Simulation summary

When BaMnPF (P4/nmm) is calculated with r²SCAN, the magnetic moment is 1.21 μB/atom. When HfZr$_2$VN$_4$ (Pmmm) is calculated with PBEsol, the magnetic moment is 0.13 μB/atom. When V$_2$Co$_3$ (I4/mmm) (at 8 GPa) is calculated with AM05, the magnetic moment is 0.35 μB/atom. When nickel carbodiimide (R$\bar{3}$m) (-4.5% biaxial strain in the (0001) plane) is calculated with r²SCAN, the magnetic moment is 0.00 μB/atom. We ran TASK on NiC2N2SeS (Cm) and found that its magnetic moment is 0.29 μB/atom. When NaFe2IO6 (R3) is calculated with HSE06, the magnetic moment is 0.00 μB/atom. We ran rVV10 on TiVS$_2$Te$_2$ (P$\bar{6}$m2) and found that its magnetic moment is 0.18 μB/atom. We ran PBEsol on Ti$_4$S$_3$O$_3$ (C2) and found that its magnetic moment is 0.06 μB/atom. We ran r²SCAN on TaFeCoPb (F$\bar{4}$3m) and found that its magnetic moment is 0.53 μB/atom. We ran PBEsol on CuNiO$_2$ (Pmmm) and found that its magnetic moment is 0.00 μB/atom. When SrRu3Ga2 (P6/mmm) is calculated with r²SCAN, the magnetic moment is 0.49 μB/atom. When TiSn (P6/mmm) is calculated with HSE06, the magnetic moment is 0.42 μB/atom. When MnTe$_5$ (P2/m) is calculated with r²SCAN, the magnetic moment is 0.00 μB/atom. As measured, unstrained SrFeO3 (Pm-3m) has a saturation moment per atom of 0.7 μB (in a saturating field, 4 K, pulsed-field magnetization along [111]). We ran r²SCAN on perovskite strontium ferrate(IV) (+3% uniaxial strain along [001]) and found that its magnetic moment is 0.79 μB/atom. When Fe$_2$Ga (I4/mcm) is calculated with r2SCAN+rVV10, the magnetic moment is 1.70 μB/atom. We ran HSE06 on CoPdNi$_4$ (Cmmm) (+1.5% biaxial strain in the (001) plane) (remark: doubtful: it relaxed to a cell whose proportions differ from the given one's by over 8%) and found that its magnetic moment is 0.98 μB/atom.